Q: What does HSE06 give for LaTaO4 (space group No. 13)?
A: The calculated bandgap energy is 5.55 eV.

Task: estimate the HSE06 result for Sr2GaNbO6 (space group I4/m).
Answer: calculated bandgap energy 4.96 eV
Measurements on Sr2GaNbO6 (I4/m) find a band gap of 3.8 eV (powder, diffuse reflectance).

Task: estimate the HSE06 result for Nd4Ga2O9 (space group No. 14) (remark: 4f levels left out).
Answer: calculated bandgap energy 5.21 eV

Q: What does G0W0 with spin-orbit coupling give for MgZrN2 (space group No. 141)?
A: The calculated bandgap energy is 1.64 eV.

Task: estimate the HSE06 result for Be2CoTe3 (space group No. 44).
Answer: calculated bandgap energy 2.05 eV

Task: estimate the HSE06 result for Cd2Te3O8 (space group No. 5).
Answer: calculated bandgap energy 4.58 eV

Q: What does HSE06 give for La17Sc15O48 (space group P-1)?
A: The calculated bandgap energy is 5.76 eV.

Q: What does HSE06 give for CrSi12As6 (space group No. 148)?
A: The calculated bandgap energy is 0.00 eV.

Task: estimate the HSE06 result for Tl4GeSe4 (space group P-421c).
Answer: calculated bandgap energy 1.67 eV
In the lab, Tl4GeSe4 (monoclinic) shows a band gap of 1.6 eV.

Task: estimate the HSE06 result for La2(SO4)(SeO3)2 (space group No. 15).
Answer: calculated bandgap energy 5.53 eV

Task: estimate the HSE06 result for ZnGeSe3 (space group No. 122).
Answer: calculated bandgap energy 1.81 eV

Task: estimate the r²SCAN+rVV10 result for Ga4Ge (space group No. 166) (non-spin-polarized).
Answer: calculated bandgap energy 0.00 eV

Q: What does r2SCAN give for W5Ir2B14 (space group No. 11)?
A: The calculated bandgap energy is 0.00 eV.

Q: What does HSE06 give for TlFeS2 (space group No. 12)?
A: The calculated bandgap energy is 2.30 eV.

Q: What does r2SCAN give for LiY4N4 (space group No. 139)?
A: The calculated bandgap energy is 0.00 eV.

Q: What does G0W0 with spin-orbit coupling give for BaAg2SiTe4 (space group No. 121)?
A: The calculated bandgap energy is 0.92 eV.